Simulation summary

[DD-RSH-CAM] wurtzite SiC, -4.5% uniaxial strain along [0001]: calculated Eg^dir = 4.948 eV [lab value: unstrained SiC (3C, F-43m): smallest direct gap = 6.0 eV (298 K)]
[HISS] GaPSSe₃ (P1), +0.5% biaxial strain in the (001) plane: calculated Eg^dir = 3.379 eV
[SCAN0] Ga3AlSb4 (Pmm2): calculated Eg^dir = 1.569 eV
[HISS] Ga₃InAs₄ (Pmm2), +1% biaxial strain in the (010) plane: calculated Eg^dir = 1.294 eV, elastic strain energy = 2.393 meV per atom, average in-plane stress (tensile positive) = 1.598 GPa [lab value: In0.25Ga0.75As (alloy, F-43m): band gap = 1.18 eV (film, strained on GaAs, optical measurement)]
[r2SCAN0] Ga₂AsSb (P3m1), at 8 GPa: calculated Eg^dir = 1.188 eV [lab value: GaAs0.5Sb0.5 (alloy, F-43m) at ambient pressure: band gap = 0.81 eV]
[hybrid DFT (HSE06)] MoNaLiS₄ (I4̄): calculated Eg^dir = 2.562 eV
[MS2] Al₂NP (Pmn2₁), at 12 GPa: calculated Eg^dir = 0.676 eV
[GW (G0W0@PBE)] ZrSnO4 (Cmmm), at 8 GPa: calculated Eg^dir = 4.096 eV
[hybrid DFT (HSE06)] In₂CaAs₂ (R3̄m): calculated Eg^dir = 0.370 eV
[DFT (LDA)] HgZn₂CdSeTe₃ (Cm), -1% biaxial strain in the (001) plane (remark: doubtful: the gap is so narrow that the bands may be crossed or inverted): calculated Eg^dir = 0.047 eV
[hybrid DFT (HSE06)] HgCd₄S₄Se (R3m): calculated Eg^dir = 1.350 eV
[DD-r2SCANH] BaSr3S4 (P4/mmm): calculated Eg^dir = 4.106 eV
[MN15] AlInSc₂N₄ (Pm), +0.5% biaxial strain in the (010) plane: calculated Eg^dir = 4.601 eV
[PBEsol+D3(BJ)] Cd₄MgTe₅ (I4̄): calculated Eg^dir = 0.913 eV
[DFT (PBEsol)] Cd4PbTe5 (R3m): calculated Eg^dir = 0.889 eV
[SCAN] CdMgSSe (P6₃mc): calculated Eg^dir = 1.821 eV
[hybrid DFT (HSE06)] KTlS (P3m1), on the lattice of RbTlS: calculated Eg^dir = 2.241 eV
[hybrid DFT (HSE06)] PdSr₂H₄ (I4/mmm), on the lattice of Ba2PdH4: calculated Eg^dir = 1.831 eV
[hybrid DFT (HSE06)] YInSc₃N₅ (Imm2): calculated Eg^dir = 1.775 eV
[hybrid DFT (HSE06)] HgZn3S2Se2 (Pm), +3% uniaxial strain along [100], other dimensions held: calculated Eg^dir = 1.655 eV, elastic strain energy = 7.471 meV per atom, σ (uniaxial, tension positive) = 3.400 GPa
[DD-RSH-CAM] SnSr₂ (Fm3̄m), on the lattice of Sr2Ge: calculated Eg^dir = 0.728 eV
[hybrid DFT (HSE06)] CdAgLaAs₂ (P3m1): calculated Eg^dir = 1.073 eV
[GW (G0W0@r2SCAN)] PtSr₂Se (R3̄m), on the lattice of Ba2PtSe: calculated Eg^dir = 1.908 eV
[r2SCANh] AsF₃ (Cmcm): calculated Eg^dir = 5.546 eV
[hybrid DFT (HSE06)] Hg₄SnSe₅ (I4̄): calculated Eg^dir = 1.373 eV
[optB88-vdW] V2MoO8 (Cmm2), -2.25% uniaxial strain along [010]: calculated Eg^dir = 1.434 eV
[ωB97X] Al₂GaN₃ (I4/mmm), -2.4% biaxial strain in the (001) plane: calculated Eg^dir = 10.25 eV [lab value: Al2GaN3 (alloy, P63mc): band gap = 4.87 eV (film, optical transmittance and reflectance)]
[revM11] Al₂BPAs₂ (P3m1), at 9 GPa: calculated Eg^dir = 5.858 eV
[rVV10] GeF2 (P212121): calculated Eg^dir = 4.357 eV
[DFT (PBEsol)] NbAlMg₂O₆ (R3): calculated Eg^dir = 3.951 eV
[DFT (PBEsol)] IrPbRbH₆ (P3m1), on the lattice of CsPbIrH6: calculated Eg^dir = 2.079 eV
[hybrid DFT (HSE06)] CsClF2 (R-3m): calculated Eg^dir = 5.686 eV